First-principles data

With mBJ, we obtain for ScAgSe2 (space group R3m) (lattice parameters set to ScAgS2 values) a calculated Eg^dir of 1.903 eV.

Calculations on Ba2SrHf3O9 (space group P4/mmm) with PBE0 yield a calculated energy gap of 5.91 eV.

Calculations on Pb2FeSe2Te (space group P3m1) with PBEsol yield a volume per atom of 25.4 Å³ per atom.

With Stillinger-Weber (force field), we obtain for CdHgTe2 (space group P3m1) (at 1 GPa) a volume per atom of 33.1 Å³ per atom.

Calculations on ordered BaZr0.5Ti0.5O3 (space group P4/mmm) (at p = 12 GPa) with PBEsol yield a lattice constant a of 4.021 Å, a c of 7.976 Å, a mass per unit volume of 6.564 g/cm^3, an average distance from each atom to its closest neighbor of 2.133 Å, a shortest Ba–X distance (X in the first shell) of 2.781 Å and a maximum distance from Ba to its first-shell neighbors of 2.884 Å.

Calculations on BN (space group P-6m2) (+1% (0001) biaxial strain) with LDA (remark: without LO-TO splitting) yield a maximum zone-center phonon frequency (no LO-TO splitting) of 1342 1/cm. Experimentally, unstrained BN (hexagonal, AA' stacking, P63/mmc) has a highest zone-centre phonon of 1367 cm⁻¹ (infrared spectroscopy).

With SevenNet-0+D3(BJ) (machine-learned potential), we obtain for ordered MoSe1.5Te0.5 (space group P3m1) (-2.4% (0001) biaxial strain) a volume per atom of 20.6 Å³ per atom.

With PBE, we obtain for Heusler YCu2In (space group Fm-3m) a calculated energy gap of 0.00 eV.

With PBE+D3(BJ), we obtain for ZrPt2Se6 (space group P-3m1) ([1-100] axis strained uniaxially by +1%) a lattice constant a of 3.768 Å, a c of 15.84 Å, a mass per unit volume of 8.198 g/cm^3, an average distance from each atom to its closest neighbor of 2.576 Å, a shortest Se–X distance (X in the first shell) of 2.514 Å and a maximum distance from Se to its first-shell neighbors of 2.701 Å.

Calculations on Mn2CoNi (space group P2/m) with SevenNet-l3i5 (machine-learned potential) yield a formation energy per atom of 0.05 eV/atom.

Calculations on ordered CsPbCl0.5Br2.5 (space group Fmm2) with PBEsol yield a lattice constant a of 11.17 Å, a cell length b of 11.90 Å, a c of 11.48 Å, a mass per unit volume of 4.852 g/cm^3, an average distance from each atom to its closest neighbor of 3.036 Å and a shortest Br–X distance (X in the first shell) of 2.960 Å.

With r2SCAN, we obtain for ordered Hf0.25Zr0.75Se2 (space group P-43m) a formation energy per atom of -1.28 eV/atom.

With PET-MAD-S 1.6 (machine-learned potential), we obtain for ZnC2Se2 (space group Pc) (+1.2% (010) biaxial strain) a volume per atom of 16.1 Å³ per atom.

Calculations on SnCdO2 (space group P4mm) with PBE+D3(BJ) yield a hole eff. mass (directional harmonic avg.) of 0.727 m₀.

Calculations on KBi4O6I (space group P6/mmm) with MACE-MPA-0 (machine-learned potential) yield a formation energy per atom of -1.27 eV/atom.

Calculations on a two-dimensional crystal of In2S3 with HSE06@PBE yield a CBM depth below vacuum of 5.63 eV.

With PBE+U, we obtain for ordered ZnS0.5Se0.5 (space group P3m1) an electron band mass of 0.16 m₀.

With PBE0@PBE, we obtain for PbGe2SiS5 (space group Cm) (lattice parameters set to PbGe2SiSe5 values) a calculated Eg^dir of 2.587 eV.

Calculations on FeCoB (space group Ima2) with LDA yield a maximum distance from Co to its first-shell neighbors of 2.620 Å.

With LDA, we obtain for ScInAlN3 (space group P3m1) a lattice constant a of 3.099 Å, a c of 7.553 Å, a mass per unit volume of 6.048 g/cm^3, an average distance from each atom to its closest neighbor of 2.155 Å, a shortest In–X distance (X in the first shell) of 2.255 Å and a maximum distance from In to its first-shell neighbors of 2.291 Å.

Calculations on a two-dimensional crystal of Ge2P2Te (ε_biax = -2.4% in plane) with r²SCAN+D3(BJ) yield a DOS near EF (about ±0.2 eV) of 0.334 states/eV per atom, an E(ε) − E(0) of 15.70 meV per atom and a mean normal membrane stress (tension positive) of -4.856 N/m.

Calculations on AsSbSe2Te (space group R3m) with SevenNet-0+D3(BJ) (machine-learned potential) yield a volume per atom of 25.8 Å³ per atom.

Calculations on ordered Cd0.5Zn0.5Sn0.5Ge0.5O3 (space group R3) (+1.8% shear deformation between [0001] and [1-100]) with PBEsol yield an average distance from each atom to its closest neighbor of 1.974 Å, a shortest O–X distance (X in the first shell) of 1.914 Å and a maximum distance from O to its first-shell neighbors of 2.324 Å.

Calculations on CoCuAl2 (space group P4/mmm) (-0.75% uniaxial strain along [100]) with PBE yield a c of 6.004 Å, a mass per unit volume of 5.871 g/cm^3, an average distance from each atom to its closest neighbor of 2.503 Å, a shortest Al–X distance (X in the first shell) of 2.474 Å, a maximum distance from Al to its first-shell neighbors of 3.202 Å and a mean ε_trans of 0.281 %.